PET-OMat-S (machine-learned potential) gives Li2NbTaO6 in R-3 an average volume per atom of 11.0 Å³ per atom.
PBE predicts that trigonal La$_{5}$AlO$_{9}$ in P3m1 (remark: doubtful) has a directionally averaged hole effective mass (harmonic mean) of 8.236 m_e.
PBEsol gives MoPtS3Se in Pm an electronic density of states near the Fermi level (within about 0.2 eV) of 0.288 states/eV per atom and a largest on-site spin moment of 0.000 Bohr magnetons.
PBEsol gives IrCo in R-3m (-2.4% biaxial strain in the (0001) plane, other dimensions held) a mean nearest-neighbour (NN) spacing of 2.547 Å, a shortest center-to-vertex distance in the Ir coordination polyhedron of 2.547 Å and a distance from Ir to its farthest first-shell neighbor of 2.572 Å.
In experiments on MgGeN2 (Pna21), the band gap is 4.28 eV (film, optical transmittance). PBEsol gives trigonal MgGeN$_{2}$ in P3m1 a computed band gap of 0.19 eV.
SCAN predicts that hexagonal TiCo in P$\bar{6}$m2 has an electronic density of states near the Fermi level (within about 0.2 eV) of 1.284 states/eV per atom and a mean Fermi velocity ⟨v$_{F}$⟩ of 2.334 10⁵ m/s.
PBEsol predicts that ScBi2RuO6 in R3 has a magnetization M of 0.10 μB per atom.
Experimentally, W0.75Mo0.25S2 (alloy, P63/mmc) has an optical gap of 1.9 eV (1 layer, reflectance contrast at room temperature). PBEsol gives hexagonal ordered W$_{0.75}$Mo$_{0.25}$S$_{2}$ in P$\bar{6}$m2 (8 GPa) a computed smallest direct gap of 1.666 eV.
PET-OMat-S (machine-learned potential) gives tetragonal MnFe$_{3}$Pd$_{2}$Ni$_{2}$ in P4mm (remark: without LO-TO splitting) a top zone-centre optical mode of 261 1/cm.
LDA predicts that rhombohedral Al$_{4}$C$_{2}$Ge in R3m (2 GPa) has an electronic density of states near the Fermi level (within about 0.2 eV) of 0.250 states/eV per atom.
Experiment gives unstrained ThSn3 (Pm-3m) a volume of 26.31 Å³/atom (diffraction). optB86b-vdW predicts that AuCu3-type ThSn3 in Pm-3m (-3% biaxial strain in the (001) plane) has an average volume per atom of 25.9 Å³ per atom.
PBE gives monoclinic CuInTe$_{2}$ in C2/m a lowest optical phonon frequency at Γ (imaginary shown as negative) of 45.04 1/cm.
r2SCAN predicts that tetragonal GeBi$_{2}$Se$_{2}$Te$_{2}$ in I$\bar{4}$m2 has an average volume per atom of 31.1 Å³ per atom.
MS2 gives Au2CoIn in P3m1 a magnetization M of 0.43 μB per atom.
r2SCAN predicts that monoclinic Mg$_{2}$FeZn$_{2}$O$_{5}$ in C2/m has a magnetization M of 0.00 μB per atom.
PBEsol predicts that SiO2 in P6222 (+3% biaxial strain in the (10-10) plane) (remark: doubtful) has a directionally averaged hole effective mass (harmonic mean) of 2.419 m_e.
In experiments on unstrained LaCrGe3 (P63/mmc), the ordered moment is 1.22 μB (for Cr, by neutron diffraction). PBEsol gives hexagonal LaCrGe$_{3}$ in P6$_{3}$/mmc ((0001)-plane biaxial strain: -1%) an electronic density of states near the Fermi level (within about 0.2 eV) of 0.352 states/eV per atom, a degree of spin polarisation around E$_{F}$ of -60.21 %, a largest on-site spin moment of 1.375 Bohr magnetons, a total energy per atom referenced to zero strain of 3.370 meV/atom and a ⟨σ$_{∥}$⟩ (tension positive) of -2.780 GPa.
PBEsol predicts that CuAu-ordered GaP$_{0.5}$As$_{0.5}$ (-3% (001) biaxial strain, out-of-plane dimension fixed) has a mean nearest-neighbour (NN) spacing of 2.339 Å, a shortest center-to-vertex distance in the As coordination polyhedron of 2.385 Å and a distance from As to its farthest first-shell neighbor of 2.385 Å.
PBEsol predicts that tetragonal Pb$_{2}$BiVO$_{6}$ in P4/mmm (6 GPa) (remark: not the ground state) has an electronic density of states near the Fermi level (within about 0.2 eV) of 0.276 states/eV per atom, a degree of spin polarisation around E$_{F}$ of 79.95 % and a largest on-site spin moment of 0.989 Bohr magnetons.
PBE gives a two-dimensional structure of TlBr (biaxial strain ε$_{∥}$ = +1.6%) an electron affinity (EA) of 2.49 eV.
LDA predicts that monoclinic VSn$_{2}$S$_{2}$Se$_{4}$ in Cm has a magnetization M of 0.09 μB per atom.
SevenNet-0 (machine-learned potential) gives monoclinic PbMg$_{2}$SeTe$_{2}$ in Cm an E$_{form}$ of -0.77 eV atom⁻¹.
LDA predicts that tetragonal Fe$_{2}$RhAl in P4/mmm has a computed band gap of 0.00 eV.
Measurements on CuAlO2 (delafossite, R-3m) find a highest zone-centre phonon of 767 cm⁻¹ (powder, Raman spectroscopy). PET-OMAD-S (machine-learned potential) predicts that 2H delafossite CuAlO$_{2}$ (remark: without LO-TO splitting) has a top zone-centre optical mode of 825 1/cm.